Computed values

Compound, Symmetry, Case, Method, Result, lab value
MAB phase Mn2AlB2, -, "double counting: fixed, kelvin: 600, wavelength: 532", r²SCAN+DMFT at 600 K with a fixed double counting, "PM-phase bandgap Eg in the DMFT calculation of optical spectra 0.0 eV; DMFT-calculated reflectivity R at λ = 532 nm 41 %; DMFT absorption coefficient at 532 nm 50.2 per μm; DMFT optical conductivity integrated up to 0.5 eV, normalized to the band-structure value 89 %; DMFT solar absorptance of a flat metal surface 51 %; DMFT luminous transmittance of a 10 nm thick metallic film 33 %", "Mn2AlB2 (Cmmm): band gap = 0 eV (metallic, no gap)"
Ti8N5, R-3m, "double counting: following, bands: r2scan, kelvin: 600, wavelength: 5000", r²SCAN+DMFT at 600 K with no U on the anions, "PM-phase bandgap Eg in the DMFT calculation of optical spectra 0.0 eV; DMFT-calculated reflectivity R at λ = 5000 nm 87 %; DMFT absorption coefficient at 5000 nm 29.0 per μm; DMFT optical conductivity integrated up to 0.5 eV, normalized to the band-structure value 95 %; α_sol (flat surface, DMFT) 41.6 %; DMFT luminous transmittance of a 10 nm thick metallic film 23 %", -